First-principles data

| crystal | symmetry | case | functional | remark | result | measured |
|---|---|---|---|---|---|---|
| Ga2NP | R3m, rhombohedral | - | r2SCAN | - | density 4.890 g/cm³; mean distance to the nearest neighbour 2.069 Å; lattice constant a 3.524 Å; lattice constant c 17.47 Å; mean distance from the Ga site to its first shell of neighbours 2.072 Å | - |
| Cu2HgSiTe4 | Aem2, orthorhombic | - | PBE0 | doubtful: it includes the strain energy of another functional's geometry | energy relative to the I-42m order 24.71 meV/atom | - |
| LiF | Fm-3m | - | PBE | - | volume 8 Å³ per atom | volume = 8.17 Å³/atom (diffraction) |
| ordered Si0.5Ge0.5 | Ama2, orthorhombic | +1% uniaxial strain along [010] | GFN1-xTB (tight binding) | - | energy relative to the unstrained cell 0.568 meV/atom; uniaxial stress, positive in tension 0.790 GPa | - |
| Sc2YAl2N5 | C2/m, monoclinic | - | mBJ | - | mean electron effective mass 0.44 electron masses | - |
| ordered W0.5Mo0.5Se3 | P21, monoclinic | - | r2SCAN | doubtful: it includes the strain energy of another functional's geometry | formation energy -0.1 eV per atom | - |
| MoSSe | P-3m1, trigonal | +4.5% uniaxial strain along [0001], other dimensions held | r2SCAN | - | calculated band gap 0.9 eV | MoSSe (Janus 1H monolayer, P3m1): optical gap = 1.75 eV (monolayer, 77 K, photoluminescence) |
| CuIn2 | P-3m1 | at 2 GPa | PET-MAD-S 1.6 (machine-learned potential) | - | lowest optical phonon at the zone centre (negative if imaginary) 64.15 cm⁻¹ | - |
| BN | - | sheet | LDA | - | electron affinity 1.5 eV | - |
| YInAl2O6 | R32, rhombohedral | - | revPBE | doubtful: it includes the strain energy of another functional's geometry | formation energy -2.5 eV per atom | - |
| ordered Mg0.5Cd0.5GaAlO4 | Imm2, orthorhombic | -2% uniaxial strain along [100] | CHGNet 0.3.0 (machine-learned potential) | - | energy relative to the unstrained cell 1.946 meV/atom; uniaxial stress, positive in tension -2.915 GPa | - |
| Hf5CN4 | R-3m | -1.6% biaxial strain in the (0001) plane | LDA | - | density of states within about 0.2 eV of the Fermi level 0.277 states/eV per atom | - |
| CdI2-type magnesium chloride | - | - | r2SCAN+SOC | - | calculated smallest direct gap 6.377 eV | MgCl2 (R-3m): band gap = 9.2 eV |
| ordered In0.75Ga0.25P | P-43m, cubic | - | HSE06 | - | calculated smallest direct gap 1.731 eV | In0.75Ga0.25P (P63mc): band gap = 1.6 eV (nanostructure, 10 K, photoluminescence assigned to band-to-band emission) |
| ordered Hg0.5Cd0.5S0.5Se0.5 | P3m1, trigonal | - | Stillinger-Weber (force field) | - | bulk modulus 59 GPa | - |
| ordered CdS0.5Se0.5 | P4/mmm, tetragonal | - | SevenNet-0 (machine-learned potential) | - | formation energy -0.5 eV per atom | - |
| cubic perovskite BaFeO3 | - | no spin | LDA | - | volume 11 Å³ per atom | BaFeO3 (R3m): volume = 13.08 Å³/atom (293 K, diffraction) |
| ilmenite-type MnNiO3 | - | +0.8% biaxial strain in the (0001) plane | PBE+rVV10L+U | - | net magnetic moment 0.2 μB per atom | unstrained MnNiO3 (R-3): saturation moment per atom = 0.152 μB (0 K) |
| MgMnGe | P4/nmm, tetragonal | -1.5% uniaxial strain along [001] | PBE | - | density of states within about 0.2 eV of the Fermi level 0.583 states/eV per atom; spin polarisation near the Fermi level -28.51 %; largest spin moment on one atom 2.180 μB; energy relative to the unstrained cell 1.768 meV/atom; uniaxial stress, positive in tension -2.230 GPa | unstrained MgMnGe (P4/nmm): ordered moment = 3.3 μB (powder, for Mn, 2 K, neutron diffraction) |
| titanium orthosilicate | Cmmm, orthorhombic | - | mBJ | - | hole mass (harmonic mean over directions) 2.018 m_e | - |
| WMoP2I2 | Pmc21 | -4.5% biaxial strain in the (010) plane | rev-vdW-DF2 | - | volume 21 Å³ per atom | - |
| Cs2RbInF6 | Fm-3m, cubic | -3% uniaxial strain along [111] | PBEsol | - | mean electron effective mass 0.50 electron masses | - |
| tetramanganese nitride | Pm-3m, cubic | - | vdW-DF-C09 | - | volume 10 Å³ per atom | volume = 11.57 Å³/atom (diffraction) |
| ordered PbHf0.5Ti0.5O3 | Fm-3m, cubic | +2% biaxial strain in the (001) plane | mBJ | doubtful | mean electron effective mass 1.22 electron masses | - |